Simulation summary

| Formula | Symmetry | experiment | Method | Remark | Top optical phonon [cm⁻¹] |
|---|---|---|---|---|---|
| CuInO₂ (copper indium oxide) | I-42d, No. 122 | CuInO2 (3-layer polytype, R-3m): highest zone-centre phonon 678 cm⁻¹ (powder, Raman) | DFT-PBEsol | without LO-TO splitting | 512 |
| NiPd | I4₁/amd, No. 141 | - | PET-OMat-S (machine-learned potential) | without LO-TO splitting | 238 |